According to DFT-LDA, tetradymite-type Sb2SeTe2 has an average volume per atom of 29 Å^3/atom. In experiments on it, the volume is 30.32 Å³/atom (302 K, diffraction).
According to PET-OMAD-S+D3(BJ) (machine-learned potential), In4Al2B2Sb3As5 (C2) has an average volume per atom of 24 Å^3/atom.
According to GGA-PBEsol, trigonal Al1 Ga2 N3 (P3m1, trigonal) has an average volume per atom of 11 Å^3/atom.
At the GGA-PBE level, monoclinic ZrO2 (P2_1/c, monoclinic) ((001) in-plane biaxial strain of -0.75%) shows an average volume per atom of 12 Å^3/atom. Measurements on unstrained ZrO2 (P21/c) find a volume of 11.72 Å³/atom (diffraction).
At the rVV10 level, L12 Pt3Ag (Pm-3m, cubic) shows an average volume per atom of 16 Å^3/atom. When Pt3Ag (Pm-3m) is measured, the volume is 14.83 Å³/atom (diffraction).
At the PET-OMat-S (machine-learned potential) level, rhombohedral Ba2 La1 O6 Ta1 (R-3, rhombohedral) ((0001) in-plane biaxial strain of +1%) shows an average volume per atom of 17 Å^3/atom.
According to PBE+U, orthorhombic Cr1 Na6 O5 (Cmcm, orthorhombic) has an average volume per atom of 13 Å^3/atom.
According to GGA-PBE, antiperovskite Cr3GaN (Pm-3m, cubic) has an average volume per atom of 11 Å^3/atom.